formula  symmetry  system  method  remark  calculated band gap [eV]  expt.
A-type praseodymium(III) oxide  -  structure from r2SCAN relaxation  HSE06  4f levels left out  5.09  band gap = 3.8 eV (hexagonal)
Pb2Nb2O3(SeO3)4  C2/c  -  PBE  -  2.84  Pb2Nb2O3(SeO3)4 (monoclinic): band gap = 3.15 eV
1T-vanadium diselenide  No. 164  -  HSEsol  -  0.00  -
Cs2AgSbCl6 double perovskite  Fm-3m  on the r2SCAN+rVV10 structure  HISS  -  2.56  -
olivine-type Tm₂ZnS₄  -  -  B3LYP  4f levels left out  3.81  band gap = 3.6 eV (olivine type)
spinel cadmium chromium selenide  No. 227  structure from r2SCAN relaxation  PBEsol with ACBN0's U's  -  0.39  band gap = 1.16 eV (20 K)
bismuth copper oxyselenide  No. 129  -  HSE06  -  1.15  band gap = 0.8 eV (ZrSiCuAs type, indirect)
BaSnS₂  No. 14  -  r²SCANh  -  2.45  band gap = 2.4 eV (monoclinic)
chalcopyrite AgInSe2  I-42d  on the r2SCAN+rVV10 structure  HSE06, changed by as much as spin-orbit coupling changes the semilocal one  -  0.89  band gap = 1.18 eV
ilmenite iron(II) titanate  No. 148  r2SCAN+U relaxed structure  PBEsol+DMFT at 600 K, paramagnetic  -  2.20  -
Na₃WO₄Cl  No. 129  structure from r2SCAN relaxation  HSE06 with spin-orbit coupling  -  6.26  -
alpha-lithium nitride  -  structure from r2SCAN relaxation  HSE06 with spin-orbit coupling  -  2.00  band gap = 2.2 eV (300 K)
chalcopyrite cadmium silicon arsenide  -  structure from r2SCAN relaxation  an optimally tuned hybrid with spin-orbit coupling  -  1.41  band gap = 1.52 eV (chalcopyrite, 300 K, direct, undoped)
CsCl-type cesium auride  -  structure from r2SCAN relaxation  G₀W₀@r²SCAN, plus r²SCAN's shift by spin-orbit coupling  -  2.39  optical gap = 2.6 eV (optical absorption)
RbAg2SbS4  P3221  -  PBE0  -  2.52  -
Na2Ta4O11  R-3c  -  r²SCAN0  -  6.19  band gap = 4.1 eV (powder, UV-vis diffuse reflectance)
CaZn2P2  P-3m1  on the r2SCAN structure  an optimally tuned hybrid with spin-orbit coupling  -  1.53  -
CsYHgSe₃  No. 63  r2SCAN+rVV10 optimized structure  G₀W₀@PBE  -  2.58  band gap = 2.54 eV (orthorhombic, single crystal, (001) face, measured on (001) crystal face)
cadmium chloride  No. 166  r2SCAN+rVV10 optimized structure  r²SCANh  -  4.91  band gap = 6.4 eV (single crystal, near-normal-incidence reflectance)
elpasolite cesium silver indium chloride  -  r2SCAN+rVV10 optimized structure  HSE06  -  2.37  -
scheelite-type europium(II) tungstate  -  -  PBE0  -  2.95  -
dysprosium gallium garnet (Dy₃Ga₅O₁₂)  -  -  r²SCAN0  4f levels left out  6.60  -
omeiite (OsAs₂)  No. 58  structure from r2SCAN relaxation  G₀W₀@r²SCAN, plus r²SCAN's shift by spin-orbit coupling  -  0.95  optical gap = 0.9 eV (298 K, diffuse reflectance)
terbium indate  No. 185  -  PBE+D3  4f levels left out  2.10  -